Simulation summary

TASK predicts that Ba2SrPbSe4 (P2/m) has a calculated band gap of 3.41 eV.

HSE06 predicts that Cd3Zn2STe4 (Cm) ((010) biaxial strain, ε = -3.6%) has a calculated band gap of 1.67 eV.

HSE03 predicts that InAu2ZnGa (P3m1) (remark: doubtful: it relaxed to a cell whose proportions differ from the given one's by over 8%) has a calculated band gap of 0.00 eV.

LDA predicts that L12 Ag3In (+3.38% shear, axes [001] and [110]) has a calculated band gap of 0.00 eV.

HSE06 gives MgZn3Te4 (P-43m) a calculated band gap of 2.32 eV. Experiment gives MgZn3Te4 (alloy, F-43m) a band gap of 2.4 eV (UV-vis-NIR transmittance).

B3LYP gives Rb2MgGeTe4 (I-42m) (+1.6% biaxial strain in the (100) plane) a calculated band gap of 1.98 eV.

HSE06+D3 predicts that C2N2 (Pbca) (under an applied pressure of 3 GPa) has a calculated band gap of 5.60 eV.

HSE12 predicts that LaO2 (C2/m) has a calculated band gap of 5.67 eV.